First-principles data

1. trigonal BaSn₂ (0001) (P3̄m1, No. 164): r2SCAN work function 1.52 eV
2. La3CuN3 (P4/mmm): r²SCAN+rVV10 total magnetic moment per atom 0.00 μB/atom
3. orthorhombic Sr₅Nb₅O₁₇ (Pnnm, No. 58): HSE06 total magnetic moment per atom 0.00 μB/atom
4. monoclinic Cr₅S₈ (C2/m, No. 12), compare: elements: RPBE bandgap computed using the RPBE functional 0.00 eV
5. orthorhombic Ti₃InO (Cmcm, No. 63): r2SCAN heat of formation -1.28 eV atom⁻¹
6. Cu2ZnSnS4 (Pc): r2SCAN ρ_calc 4.60 g/cm³, E_compound − E_competing phases 9 meV per atom, atomisation energy per atom 3.61 eV atom⁻¹ [lab value: Cu2ZnSnS4 (kesterite, I-4): density 4.564 g/cm³ (300 K, X-ray)]
7. MgSiAsP (I212121): HSE06 total magnetic moment per atom 0.00 μB/atom
8. Cd4ZnS5 (R3m): r²SCAN, of the electrons alone, at long wavelengths birefringence Δn 0.016, refractive index 2.348
9. Fe2WO6 (Pbcn), temperature: 300, mass of: W, mass: 55.9: Boltzmann equation in r²SCAN+U, with W's mass set to 55.9 (remark: without scattering by spins) r2SCAN+U phonon thermal conductivity in the b direction at room temperature from the Boltzmann transport equation with one element's atomic mass changed 4.07 W/(m K), lattice thermal conductivity along the c axis at room temperature (BTE, r2SCAN+U, one element's mass altered) 6.57 W/(m K)
10. tetragonal Ag₂InGaTe₄ (I4̄, No. 82): HSEsol theoretical band gap 1.10 eV [lab value: AgGa0.5In0.5Te2 (alloy, I-42d): band gap 1.14 eV (film, optical absorption)]
11. orthorhombic Hg₂CdTe₃ (Imm2, No. 44), temperature: 300: r²SCAN+rVV10 (remark: without scattering by electrons) lattice thermal conductivity along the most conductive direction at room temperature (BTE, r2SCAN) 0.70 W/(m K), directionally averaged lattice thermal conductivity κl at room temperature for a monoisotopic composition (Peierls–Boltzmann equation, r2SCAN) 0.67 W/(m K), a-axis lattice thermal conductivity at room temperature (r2SCAN, phonon BTE) 0.70 W/(m K), lattice thermal conductivity along the b axis at room temperature (BTE, r2SCAN) 0.62 W/(m K), lattice thermal conductivity along the c axis at room temperature (BTE, r2SCAN) 0.68 W/(m K)
12. chalcopyrite NaPN₂: PBEsol, with HSE06's band energies n-type weighted mobility μn(md*/m0)^(3/2) 38 cm2/V·s, μe ∥ c in a uniaxial crystal 45 cm2/V·s
13. trigonal Sc₃AgGa₂ (101̄2) (P3̄m1, No. 164): r2SCAN E_surf 1.63 J/m2
14. monoclinic PrHfF₇ (P2₁, No. 4): r²SCAN0 (remark: 4f moments left out) total magnetic moment per atom 0.00 μB/atom
15. tetragonal MgZr₃N₄ (I4/mmm, No. 139): r2SCAN shear modulus 173 GPa, elastic modulus (E) 419 GPa
16. hexagonal YMgZn₄ (P6/mmm, No. 191): r2SCAN superconducting gap variation over the Fermi surface (r2SCAN) 45 %, clean-limit coherence length (r2SCAN) 527 nm, defect-free London length λL with the r2SCAN functional 42 nm, λep⟨(ħω)²⟩ 115.9 meV², logarithmic average phonon frequency ω_log in r2SCAN 11.9 meV
17. hexagonal Nd₅Sb₃ (P6₃/mcm, No. 193): r2SCAN lowest principal value of ρe-ph at room temperature from the r2SCAN functional 39.73 μΩ-cm
18. rhombohedral Y₃Te₂ (R3̄m, No. 166): r²SCAN, from the Fermi surface average plasma frequency ωp 1.91 eV
19. Mg2Ag5 (C2/c), (11-3) surface: r2SCAN work function 4.11 eV
20. α-MnMoO4-type CrVO4 (C2/m): Boltzmann equation in the hybrid HSE06 (remark: without scattering by spins) ratio of maximum to minimum directional lattice thermal conductivity at room temperature from the Boltzmann transport equation with HSE06 1.24, smallest eigenvalue of κ_lat (HSE06, phonon BTE, T = 300 K) 10.29 W/(m K), average κL at room temperature (HSE06, BTE) 11.49 W/(m K), HSE06 mean lattice thermal conductivity κ_lat at room temperature including boundary scattering in 50 nm grains 5.3 W/(m K)
21. orthorhombic LiZnAsO₄·H₂O (Pna2₁, No. 33): r²SCANh volume per atom 11.5 Å³ per atom [lab value: volume 11.63 Å³/atom (293 K, diffraction)]
22. CdAl4As4S (Imm2), temperature: 300: r2SCAN lattice thermal conductivity along the most conductive direction at room temperature (BTE, r2SCAN) 19.99 W/(m K), directionally averaged lattice thermal conductivity κl at room temperature for a monoisotopic composition (Peierls–Boltzmann equation, r2SCAN) 14.78 W/(m K), relative weight of four-phonon processes in the scattering of heat-conducting phonons at room temperature (r2SCAN Boltzmann transport) 12.1 %, Λ50 at room temperature (phonon BTE, r2SCAN) 184.2 nm, a-axis lattice thermal conductivity at room temperature (r2SCAN, phonon BTE) 19.99 W/(m K), lattice thermal conductivity along the b axis at room temperature (BTE, r2SCAN) 9.88 W/(m K)
23. orthorhombic Ag₂CdGeS₄ (Pmn2₁, No. 31): r²SCAN's bands fitted to HSE06's (with spin-orbit coupling) band gap used in the calculation (HSE06 with spin-orbit coupling) 1.77 eV
24. rhombohedral Ti₂Mo₃ (R3̄m, No. 166): r2SCAN volume per atom 15.8 Å³ per atom
25. Ba2YInTe5 (Cmc21), (010) surface: r2SCAN valence band maximum below the vacuum level 5.07 eV
26. CrB-type tantalum monoboride: G0W0@r²SCAN hot-electron lifetime at 2 eV (G0W0) 14.3 fs, G₀W₀ IMFP for 2 eV electrons 11.1 nm, G₀W₀ IMFP for 5 eV electrons 1.7 nm, inelastic lifetime τ of 2 eV holes in the G0W0 approximation 16.7 fs, hole IMFP at 2 eV (G0W0) 6.8 nm
27. rhombohedral TbCu₃S₃ (R3̄, No. 148): r²SCAN, of the electrons alone, at long wavelengths birefringence Δn 0.187, refractive index 2.990
28. tetragonal La₂ReO₅ (I4/m, No. 87), temperature: 300: HSE06 κph at room temperature along the most thermally conductive direction, from the BTE at the HSE06 level 5.48 W/(m K), directionally averaged lattice thermal conductivity κL of the isotopically pure crystal at room temperature from the HSE06 phonon BTE 5.35 W/(m K), four-phonon scattering fraction for heat-carrying phonons at room temperature (BTE, HSE06) 4.7 %, HSE06 BTE mean free path Λ50 at 50% thermal conductivity accumulation at room temperature 60.5 nm, a-axis lattice thermal conductivity at room temperature (BTE, HSE06) 5.29 W/(m K), HSE06-BTE κl ∥ b at room temperature 5.29 W/(m K)
29. Sr8Sb4OF2 (I4/mmm): HSE06 theoretical Eg (direct) 1.55 eV
30. wadsleyite (dimagnesium silicate) (Imma, No. 74), (001) slab: r2SCAN valence band maximum below the vacuum level 6.95 eV
31. hexagonal CaHf₃N₄ (P6₃/mmc, No. 194): r²SCAN, from the Fermi surface average plasma frequency ωp 4.63 eV
32. tetragonal SrGd₂Se₄ (I4̄2d, No. 122): HSE06 (remark: without scattering by spins) a-axis lattice thermal conductivity at room temperature (BTE, HSE06) 0.89 W/(m K), HSE06-BTE κl ∥ b at room temperature 0.89 W/(m K), κL along c at room temperature (HSE06, phonon BTE) 0.82 W/(m K), directionally averaged lattice thermal conductivity κL of the isotopically pure crystal at room temperature from the HSE06 phonon BTE 0.87 W/(m K), κph at room temperature along the most thermally conductive direction, from the BTE at the HSE06 level 0.89 W/(m K)